{"compound": "ordered HfS₁.₅Te₀.₅", "space_group": "No. 156", "method": "optB88-vdW", "electronic density of states near the Fermi level (within about 0.2 eV) [states/eV per atom]": 0.178}
{"compound": "TiO2", "space_group": "P3221", "method": "PET-MAD-S 1.6 (machine-learned potential)", "volume per atom [Å3/atom]": 20, "expt.": "TiO2 (P42/mnm): volume = 10.41 Å³/atom (diffraction)"}
{"compound": "Ba₂Mn₃As₂O₂", "space_group": "No. 119", "method": "PBE", "remark": "doubtful", "spin polarisation near the Fermi level [%]": -41.85}
{"compound": "V2CN", "space_group": "P4/mmm", "system": "-0.8% biaxial strain in the (110) plane", "method": "GFN1-xTB (tight binding)", "volume per atom [Å3/atom]": 8}
{"compound": "In3P2As", "space_group": "I-4m2", "method": "PBE", "conduction-band effective mass [m_e]": 0.03}
{"compound": "cubic BaTiO₃", "space_group": "No. 221", "system": "+0.5% uniaxial strain along [110]", "method": "PBEsol", "lowest optical phonon frequency at Γ (imaginary shown as negative) [cm^-1]": -207.2}
{"compound": "alpha-PbO2", "space_group": "Pbcn", "method": "HSE06", "calculated energy gap [eV]": 0.2, "expt.": "PbO2 (β, P42/mnm): optical gap = 1.7 eV"}
{"compound": "GaAl₂N₃", "space_group": "No. 164", "method": "PBEsol", "total (electronic + ionic) dielectric constant": 25}
{"compound": "In₂GaAs₃", "space_group": "No. 44", "system": "+2% biaxial strain in the (001) plane", "method": "PBE+D3", "volume per atom [Å3/atom]": 28}
{"compound": "wurtzite MgO", "space_group": "No. 186", "method": "LDA", "direction-averaged hole mass mh (harmonic mean) [m_e]": 0.970}
{"compound": "CdAl", "space_group": "No. 166", "method": "r2SCAN", "remark": "doubtful: the k-mesh, or the interpolation on it, may be too coarse; without LO-TO splitting", "highest Γ-point phonon frequency [cm^-1]": 182}
{"compound": "HCoO₂", "space_group": "No. 63", "method": "PBEsol", "volume per atom [Å3/atom]": 7, "expt.": "HCoO2 (P63/mmc): volume = 7.77 Å³/atom (diffraction)"}
{"compound": "CoNi5Al6", "space_group": "P2/m", "system": "-2.4% biaxial strain in the (001) plane, other dimensions held", "method": "PBE", "electronic density of states near the Fermi level (within about 0.4 eV) [states/eV per atom]": 0.480, "spin polarisation near the Fermi level [%]": -0.56, "maximum local spin moment [Bohr magnetons]": 0.213, "E_strain [meV/atom]": 17.54, "avg. in-plane stress (+ = tension) [GPa]": -10.06}
{"compound": "GeSiO3", "space_group": "Amm2", "method": "r2SCAN", "ΔHf [eV per atom]": -2.0}
{"compound": "cubic perovskite PbTiO₃", "method": "vdW-DF-C09", "ΔHf [eV per atom]": -2.6, "expt.": "PbTiO3 (macedonite, P4mm): formation enthalpy = -1198.7 kJ/mol (298.15 K)"}
{"compound": "zinc-blende NiO", "space_group": "No. 216", "method": "MACE-MPA-0 (machine-learned potential)", "bulk modulus K [GPa]": 150, "expt.": "NiO (phase not stated): bulk modulus = 199 GPa (298 K, isothermal)"}
{"compound": "ordered ZnS₀.₅Te₀.₅", "space_group": "No. 160", "system": "+0.75% uniaxial strain along [0001]", "method": "PBEsol", "remark": "without LO-TO splitting", "highest Γ-point phonon frequency [cm^-1]": 305}
{"compound": "vacancy-ordered double perovskite Rb₂SnBr₆", "space_group": "No. 225", "method": "PBE", "volume per atom [Å3/atom]": 37}
{"compound": "Zr3GeO8", "space_group": "I-42m", "method": "GW (G0W0@PBE)", "calculated energy gap [eV]": 5.6}
{"compound": "rhombohedral BiFeO₃", "method": "LDA+U", "conduction-band effective mass [m_e]": 3.34}
{"compound": "Sr₂ZrGeO₆", "space_group": "No. 225", "method": "r2SCAN", "remark": "doubtful", "direction-averaged hole mass mh (harmonic mean) [m_e]": 1.190}
{"compound": "Au₂CuGe₃", "space_group": "No. 164", "method": "PW91", "electronic density of states near the Fermi level (within about 0.4 eV) [states/eV per atom]": 0.363}
{"compound": "ordered MoS₀.₅Se₁.₅", "space_group": "No. 156", "method": "r2SCAN", "calculated energy gap [eV]": 0.6}
{"compound": "Fe₇Sn₄", "space_group": "No. 187", "method": "AM05", "remark": "doubtful: it includes the strain energy of another functional's geometry", "ΔHf [eV per atom]": 0.2}
{"compound": "Co2CuAl", "space_group": "P-6m2", "method": "EAM (force field)", "volume per atom [Å3/atom]": 12}
{"compound": "In₆AsSb₅", "space_group": "No. 156", "system": "+3% biaxial strain in the (0001) plane, other dimensions held", "method": "PBEsol", "E_strain [meV/atom]": 18.40, "avg. in-plane stress (+ = tension) [GPa]": 2.727}
{"compound": "Zn4Te3S", "space_group": "P-43m", "system": "-0.8% biaxial strain in the (001) plane", "method": "PBEsol", "crystal density [g cm⁻³]": 5.526, "average nearest-neighbor distance [Å]": 2.465, "minimum distance from Te to its nearest neighbors [Å]": 2.605, "longest Te bond length in the first coordination shell [Å]": 2.607, "perpendicular strain ε⊥ along the (001) normal [%]": 0.893}
{"compound": "WMo2ReS8", "space_group": "Pmm2", "method": "PBE+D3(BJ)", "longest W bond length in the first coordination shell [Å]": 2.403}
{"compound": "InNaO", "space_group": "No. 123", "system": "-0.5% biaxial strain in the (001) plane", "method": "PBEsol", "electronic density of states near the Fermi level (within about 0.2 eV) [states/eV per atom]": 0.220, "E_strain [meV/atom]": 0.398, "avg. in-plane stress (+ = tension) [GPa]": -0.513}
{"compound": "orthorhombic tridymite (SiO₂)", "space_group": "No. 20", "system": "+2% biaxial strain in the (001) plane, other dimensions held", "method": "non-SCC DFTB (tight binding)", "lowest optical phonon frequency at Γ (imaginary shown as negative) [cm^-1]": 52.70}
{"compound": "AlSb", "space_group": "F-43m", "system": "at 3 GPa", "method": "revTPSS", "volume per atom [Å3/atom]": 28, "expt.": "AlSb (F-43m) at ambient pressure: volume = 28.86 Å³/atom (diffraction)"}
{"compound": "YScAl₂N₄", "space_group": "No. 123", "method": "PET-OMAD-S (machine-learned potential)", "ΔHf [eV per atom]": -1.3}